Simulation summary

We ran GGA-PBEsol on In2AlGaP4 in P-4m2 (1 + 1 superlattice) and found that its density ρ is 4.127 g cm⁻³, its mean nearest-neighbor separation is 2.417 Å, its lattice parameter a is 3.997 Å, its c-axis lattice parameter is 11.34 Å, its mean bond length at the Ga site for 4-fold coordination is 2.383 Å and its mean bond length at the Al site for 4-fold coordination is 2.381 Å. When CuAu-ordered Ga₂AsP is calculated with GGA-PBEsol, the volume is 21.7 Å³ per atom. We ran PET-MAD-S 1.6 (machine-learned potential) on TaPbS2 in P63/mmc and found that its formation energy from the elements is -1.04 eV per atom. We ran mBJ on the cadmium zinc oxide CdZnO₂ in P4̄m2 and found that its calculated bandgap energy is 1.69 eV. When Al2Ga2P3As in Pm (2 + 2 superlattice) is calculated with PET-OMat-S (machine-learned potential), the volume is 21.5 Å³ per atom. When Ni₄Co intermetallic in I4/m is calculated with GGA-PBEsol, the volume is 10.4 Å³ per atom. We ran vdW-DF-C09 on the platinum arsenide Pt₃As in I4/mmm and found that its electronic DOS in a window of about ±0.4 eV centered on the Fermi energy is 0.560 states/eV per atom. We ran r²SCAN on Zn₄TeSeS₂ in Pm (2:2 superlattice) and found that its volume is 22.5 Å³ per atom. We ran LDA on Mn₂Ni₂SeSTe₂ in P3m1 (1:1 superlattice) and found that its volume is 16.7 Å³ per atom. When Fe₂Co₃Pt₃ intermetallic in P4̄m2 is calculated with GGA-PBE, the lattice parameter a is 3.743 Å, the c-axis lattice parameter is 7.487 Å, the density ρ is 13.84 g cm⁻³, the mean nearest-neighbor separation is 2.605 Å and the mean bond length at the Fe site for 12-fold coordination is 2.647 Å. When BaTiO3 (Pm-3m) is measured, the band gap is 3.41 eV (thermal gap from high-temperature equilibrium conductivity (above 600 C), conductivity minimum vs PO2). We ran HSE on cubic BaTiO₃ in Pm3̄m and found that its calculated bandgap energy is 3.18 eV. When CsAuO (I4/mmm) is measured, the volume is 26.54 Å³/atom (diffraction). When the cesium gold oxide CsAuO in Cmcm is calculated with GGA-PBEsol, the volume is 29.7 Å³ per atom. When a sheet of TaS2 (two layers, parallel, S over Ta) is calculated with r²SCAN+D3(BJ), the lattice parameter a is 3.367 Å, the mean nearest-neighbor separation is 2.466 Å, the out-of-plane distance between the outermost atoms is 9.102 Å and the centre-to-centre interlayer spacing is 6.063 Å. We ran PBE+D3(BJ) on a sheet of Ga2SeS (remark: doubtful) and found that its CBM depth below vacuum is 3.67 eV. We ran PET-MAD-S 1.6 (machine-learned potential) on Cu₂ZnSnSe₂S₂ in C2 (1:1 superlattice) and found that its K_0 is 66 GPa. When a sheet of InGaS2 (two layers, turned 180°, S over S) is calculated with PBE+D3(BJ) (remark: doubtful), the IP is 6.42 eV. We ran PET-OMat-S+D3(BJ) (machine-learned potential) on In₃GaTeSeS₂ in P3m1 (1:1 superlattice) and found that its K_0 is 29 GPa. We ran GGA-PBEsol on NiPt₂ intermetallic in Fm3̄m and found that its magnetization M is 0.56 μB per atom. We ran GGA-PBEsol on Ga₄PAsBi₂ in Cm and found that its formation energy from the elements is -0.06 eV per atom. We ran r²SCAN on an ultrathin sheet of vanadium sulfide VS₂ (bilayer, one layer rotated by 180°, S directly above V) and found that its magnetization M is 0.32 μB per atom. In experiments on NiGe (Pnma), the volume is 13.40 Å³/atom (diffraction). When orthorhombic NiGe is calculated with vdW-DF-cx, the volume is 13.4 Å³ per atom. When SrPtAl intermetallic in P6̄m2 is calculated with PET-OMat-S (machine-learned potential), the volume is 25.1 Å³ per atom. Measurements on YTaO4 (P2/c) find a band gap of 5.1 eV (powder, absorption edge and luminescence excitation). We ran HSE06@PBE on M'-YTaO₄ and found that its calculated bandgap energy is 5.93 eV. We ran rSCAN on the tantalum tungsten nitride TaWN₂ in P6̄m2 and found that its calculated bandgap energy is 0.00 eV. We ran GGA-PBE on CoNiGeSi in Pmn21 (2 + 2 superlattice) and found that its volume is 12.7 Å³ per atom. We ran GGA-PBE on Sr2HfTaO6 in P4/mmm (1 + 1 superlattice) (remark: doubtful: it includes the strain energy of another functional's geometry) and found that its formation energy from the elements is -3.04 eV per atom. When MgZnCd2Te4 in P-4m2 (1 + 1 superlattice) is calculated with GGA-PBEsol, the K_0 is 42 GPa. When an ultrathin sheet of WSTe (parallel bilayer, S-on-W stacking) is calculated with PET-OMat-S+D3(BJ) (machine-learned potential), the bilayer E_bind per unit area is 0.590 J m-2. When an ultrathin sheet of lead bromide PbBr₂ (parallel bilayer, Br-on-Pb stacking) is calculated with rev-vdW-DF2, the CBM depth below vacuum is 4.46 eV. When an ultrathin sheet of cobalt bromide CoBr₂ (parallel bilayer, Br-on-Co stacking) is calculated with HSEsol (remark: doubtful: the run may have ended in a false, metastable or unconverged electronic or spin state), the IP is 7.29 eV. We ran r²SCAN on the cesium palladium platinum carbide Cs₄PdPtC₄ in P3̄m1 (2:2 superlattice) and found that its formation energy from the elements is -0.16 eV per atom. When In₃GaTe₂S₂ in P3m1 is calculated with MACE-MPA-0+D3(BJ) (machine-learned potential), the volume is 29.6 Å³ per atom.